Calculated properties

When P substituting for Te (next to 6 Ca) in SrCa2Te3 in P-3m1 (16.7% P) is calculated with mBEEF (remark: doubtful: differences from other cells or methods may come from unequal k-meshes, smearings or other settings), the max. atomic spin moment m$_{s}$ is 0.327 μB.

When a slab cut parallel to the (0001) plane of Ag$_{3}$Sn (about 7 Å thick, with In for the outermost Sn) is calculated with r²SCAN+rVV10, the electron work function is 4.47 eV.

When a gold-on-cobalt substitution ($\mathrm{Au_{Co}}$) in CoGaGe in P4/nmm, tetragonal (1 in 8) is calculated with DFT (r2SCAN) (remark: doubtful), the substitutional energy is 1.25 eV.

We ran BLYP+D3 on a selenium-on-iodine substitution ($\mathrm{Se_{I}}$) (site 4 of 5) in Cs$_{2}$Hg$_{3}$I$_{8}$ in P1, triclinic (1 in 16) and found that its theoretical largest energy gap near the Fermi level is 1.527 eV and its theoretical E$_{gap}$ (HOMO-LUMO) is 0.131 eV.

We ran DFT-PBEsol on a (1 1 0)-oriented surface of YSc$_{2}$Ir$_{3}$ in P4/mmm, tetragonal (6.8 Å film) and found that its electron work function is 4.15 eV.

When ThRuSi$_{3}$ in I4mm, tetragonal is calculated with r²SCAN+D3(BJ)-ATM, the electronic density of states near the Fermi level (within about 0.4 eV) is 0.345 states/eV per atom.

We ran MACE-MPA-0 (machine-learned potential) on a neutral magnesium-on-cadmium antisite defect ($\mathrm{Mg_{Cd}}$) (site 5 of 6) in MgCd$_{6}$Se$_{6}$Te in R3m, rhombohedral (42-atom cell, from the pure elements) and found that its formation energy is -1.18 eV.

When Sn substituting for Ni in Ti2Ni in Fd-3m (1 in 8) is calculated with DFT (r2SCAN), the substitutional energy is 0.41 eV.

When an ultrathin sheet of In$_{2}$HfSe$_{3}$ in P2$_{1}$/m, monoclinic (1 layer) is calculated with DFT (LDA), the EA is 3.92 eV.

When HgZn$_{5}$Se$_{3}$Te$_{3}$ in Cm, monoclinic is calculated with DFT (r2SCAN), the length of lattice vector a is 15.63 Å, the b is 4.213 Å and the c-axis lattice parameter is 10.10 Å.

Experiment gives MgTa2O6 (P42/mnm) an optical gap of 4.28 eV (at an unstated temperature, from the absorption edge in transmission, on a single crystal). We ran hybrid DFT (HSE06) on a tin-on-tantalum substitution ($\mathrm{Sn_{Ta}}$) in trirutile-type MgTa$_{2}$O$_{6}$ (1 in 8) and found that its theoretical largest energy gap near the Fermi level is 4.394 eV and its theoretical E$_{gap}$ (HOMO-LUMO) is 0.000 eV.

We ran DFT (LDA) on MnFe2Ni4Ga in Amm2 (remark: doubtful: it includes the strain energy of another functional's geometry) and found that its excess enthalpy over a mechanical mixture of P$\bar{6}$m2 MnFe$_{6}$Ga and P$\bar{6}$m2 MnNi$_{6}$Ga is 74.80 meV/atom.

When a selenium-on-tellurium substitution ($\mathrm{Se_{Te}}$) in ordered MoS$_{1.5}$Te$_{0.5}$ in P$\bar{3}$m1, trigonal (1 in 6) is calculated with GW (G₀W₀@r²SCAN), the theoretical largest energy gap near the Fermi level is 0.561 eV and the theoretical E$_{gap}$ (HOMO-LUMO) is 0.561 eV.

When a bismuth-on-tin substitution ($\mathrm{Bi_{Sn}}$) (next to 1 S and 5 Se) in VSnS$_{2}$Se$_{2}$ in Pm, monoclinic (12.5% Bi) is calculated with DFT (LDA) (remark: doubtful: the cells may differ in a second way, such as a distortion that only some of them made, so their differences needn't come from the stated change), the electronic density of states near the Fermi level (within about 0.4 eV) is 0.515 states/eV per atom, the spin polarisation in the vicinity of the Fermi level is 27.20 %, the net μ$_{spin}$ per cell is 4.627 μB and the max. atomic spin moment m$_{s}$ is 1.139 μB.

When Ag4Al3 in R-3m is calculated with DFT-PBEsol, the electronic density of states near the Fermi level (within about 0.2 eV) is 0.260 states/eV per atom.

We ran hybrid DFT (HSE06) on NpBr$_{3}$ in P6$_{3}$/m, hexagonal and found that its magnetic moment is 1.00 μB per atom.

We ran DFT-PBEsol on Pd4AuZn5 in P4/mmm and found that its electronic density of states near the Fermi level (within about 0.2 eV) is 0.257 states/eV per atom.

When a (1 1 0)-oriented surface of Zr$_{2}$VTe$_{4}$ in C2/m, monoclinic (11.2 Å film) is calculated with PET-OMat-S (machine-learned potential), the γ$_{surf}$ is 0.62 J/m2.

When Cu substituting for Ag in SrAg2GaSn in I4mm (1 in 10) is calculated with DFT (r2SCAN), the substitutional energy is 0.13 eV.

We ran r²SCAN+D3(BJ)-ATM on Y$_{2}$RhAl$_{8}$ in P4/mmm, tetragonal and found that its formation energy per atom is -0.59 eV per atom.

When a (11$\bar{2}$0)-oriented surface of Ti$_{4}$GaSn in P$\bar{6}$m2, hexagonal (6.9 Å film) is calculated with DFT-PBEsol, the electron work function is 4.38 eV.

When ZnAlPS in Cm, monoclinic is calculated with DFT-PBEsol, the cell volume per atom is 19.8 Å^3/atom.

When a (0 1 0)-oriented surface of TiMo$_{6}$ in Fmmm, orthorhombic (11.1 Å film) is calculated with DFT-PBEsol, the electron work function is 4.65 eV.

When ordered WSi$_{1.5}$Ge$_{0.5}$ in Amm2, orthorhombic is calculated with optB88-vdW (remark: doubtful: it includes the strain energy of another functional's geometry), the formation energy per atom is 0.03 eV per atom.

When a (1 0 0)-oriented surface of Ga$_{3}$NAsSb in Imm2, orthorhombic (5.6 Å film) is calculated with DFT (r2SCAN), the EA is 4.58 eV.

When a neutral zirconium-on-rhodium antisite defect ($\mathrm{Zr_{Rh}}$) in MgZrRuRh in P4mm, tetragonal (32-atom cell) is calculated with DFT-PBEsol, the electronic density of states near the Fermi level (within about 0.4 eV) is 0.445 states/eV per atom.

We ran DFT-PBEsol on the (100) surface of TiPd5Cu2 in I4/mmm (9.8 Å film) and found that its electron work function is 4.78 eV.

When a hafnium-on-titanium substitution ($\mathrm{Hf_{Ti}}$) in Ti$_{2}$InN in P6$_{3}$/mmc, hexagonal (1 in 16) is calculated with hybrid DFT (HSE06) (remark: doubtful: the cell isn't fully relaxed), the substitutional energy is 0.38 eV.

When a (0 0 1)-oriented surface of Ag$_{2}$ZnF$_{5}$ in Cmcm, orthorhombic (10.6 Å film) is calculated with HISS, the theoretical band gap is 0.00 eV.

We ran DFT (r2SCAN) on a (0 1 0)-oriented surface of CaMgPd in Pnma, orthorhombic (8.6 Å film) and found that its electron work function is 3.29 eV.

When a neutral Ga vacancy (site 1 of 4) in Ga4N3As in Pmn21 (32-atom cell, from the pure elements) is calculated with DFT-PBEsol, the formation energy is 4.27 eV.

When RuIr$_{2}$Cu$_{2}$Al$_{4}$ in C2, monoclinic is calculated with HSE12, the electronic density of states near the Fermi level (within about 0.4 eV) is 0.480 states/eV per atom.